Calculated properties

Crystal, Space group, Case, Theory, Result, lab value
CaCl2PtTe2, #164, -, HSE06 hybrid DFT, assured electron density-of-states effective mass (HSE06) 2.27 m_e; smallest HSE06 direct gap between the first and second conduction bands near the band edge (up to 5 eV) 0.54 eV, -
Sn2SbTe, R-3m, -, rev-vdW-DF2, mass per unit volume 6.64 g/cc; signed distance to the hull of all other phases (positive above) 37 meV per atom; density of states at the Fermi level 0.64 per eV per atom, -
CuLi2S2Se2V, #31, -, r2SCAN meta-GGA, mass per unit volume 3.47 g/cc; signed distance to the hull of all other phases (positive above) 87 meV per atom; cohesive energy of the solid 3.78 eV atom⁻¹, -
Sc5Pt2Au3Sn3Sb2, Imm2, "temperature: 300, bands: hse06, carriers: holes, doping: 19", "AMSET without the carriers' screening of phonons (r2SCAN's bands fitted to HSE06's, with spin-orbit coupling)", "μh (AMSET, 300 K) 476 cm² V⁻¹ s⁻¹; AMSET-calculated p-type mobility at 300 K along the axis with the second-highest mobility 476 cm² V⁻¹ s⁻¹; polar optical phonon (POP) fraction of intrinsic hole scattering at 300 K 92 %; Fröhlich scattering rate for holes in the pristine material at 300 K 8.2 per ps; AMSET-calculated mobility at 300 K for a hole concentration of 10¹⁹ cm⁻³ 244 cm² V⁻¹ s⁻¹; electrical conductivity σ computed with AMSET for 10¹⁹ cm⁻³ hole doping at 300 K 391 S/cm", -
O8S2Te, #15, -, r2SCAN+rVV10, net magnetization 0.00 Bohr magnetons per atom, -
IrO3Sr, #148, -, r2SCAN meta-GGA, incompressibility 138 GPa, IrO3Sr (Pnma): bulk modulus 187.1 GPa
AsBa2H2PSr2, #4, -, r2SCAN meta-GGA, r2SCAN-calculated ε_inf 6.29, -
O7Sb2Se2, #44, -, HSE06+D3, E_form -0.92 eV atom⁻¹, -